Compound, Space group, Case, measured, Method, Remark, Result
Cd₅Pb₃S₇Te, Cm, -, -, GW (G0W0@r2SCAN), -, calculated smallest direct gap 2.818 eV; median energy of the optical transitions 5.729 eV
Sc₂SeTe₂, R-3m, "+2.4% biaxial strain in the (0001) plane, other dimensions held", -, r2SCAN+rVV10, -, calculated smallest direct gap 1.331 eV
C₈H₂₀AuF₆N₄P, C2/m, at 3 GPa, -, TPSSh, "doubtful: the k-points may have missed a band edge, or a crossing of bands", calculated smallest direct gap 4.505 eV
BaTiS₃, P3m1, -, "BaTiS3 (hexagonal room-temperature phase, P63cm): band gap = 0.3 eV (300 K, scanning tunnelling spectroscopy)", r2SCAN, -, calculated smallest direct gap 1.045 eV
KMgF₃, Pm-3m, on the lattice of KCdF3, -, PBEsol+D3, -, calculated smallest direct gap 5.706 eV
MgZrCoIn, F-43m, on the lattice of MgZrIrIn, -, optB86b-vdW, -, calculated smallest direct gap 0.900 eV
Sr₃CaCd₄O₈, Pm, -, -, HSE06, -, calculated smallest direct gap 2.044 eV
LiNO₃, R-3c, +1% uniaxial strain along [1-100], -, HSE06@PBE, -, calculated smallest direct gap 5.578 eV
BaAgBi, P63/mmc, +3% biaxial strain in the (11-20) plane, -, PBE0, "doubtful: the k-points may have missed a band edge, or a crossing of bands", calculated smallest direct gap 0.783 eV
CdV₂O₆, Amm2, on the lattice of ZnV2O6, -, OFR2, -, calculated smallest direct gap 1.698 eV
InGa₅P₂As₄, Pm, -, -, r2SCAN, -, calculated smallest direct gap 0.957 eV
CS₂, Pnma, at 1 GPa, -, HSE06+D3, -, calculated smallest direct gap 4.016 eV
SnGeSe2, Pm, -, -, LDA, -, calculated smallest direct gap 0.834 eV
ZnAs2Te, R3m, +1% biaxial strain in the (0001) plane, -, rVV10, -, calculated smallest direct gap 0.671 eV
Sr2OTe, P4/nmm, at 4 GPa, -, PBEsol, -, calculated smallest direct gap 1.657 eV
BiSbOTe₂, Cmc2₁, -, -, HSE06, -, calculated smallest direct gap 0.780 eV
GaBN2, P-6m2, at 4 GPa, -, rev-vdW-DF2, -, calculated smallest direct gap 1.546 eV
InAl3Sb2As2, R3m, -, -, HSE06, -, calculated smallest direct gap 0.361 eV
C₁₄H₁₄Cl₂HgN₂O, P-1, -, -, HSE06+D3, -, calculated smallest direct gap 3.051 eV
TlAt, Fm-3m, -, -, HSE06, -, calculated smallest direct gap 2.285 eV; hole mass (harmonic mean over directions) 0.344 m_e; shear modulus (Hill average) 5.88 GPa; Young's modulus (Hill average) 15.41 GPa; elastic constant C11 32.82 GPa; elastic constant C12 3.84 GPa
B2PAs, R3m, +1.2% biaxial strain in the (10-10) plane, -, evGW@r2SCAN, -, calculated smallest direct gap 3.748 eV
CsVBr₆, F-43m, -, -, HSE06, -, calculated smallest direct gap 1.487 eV; median energy of the optical transitions 4.031 eV
Ag₃NO₄, P-43m, -, -, HSE06, doubtful, calculated smallest direct gap 2.370 eV
In₃Ga₂As₂Sb₃, C2, on the lattice of In3Ga2P2Sb3, -, GW (G0W0@HSE06), -, calculated smallest direct gap 0.929 eV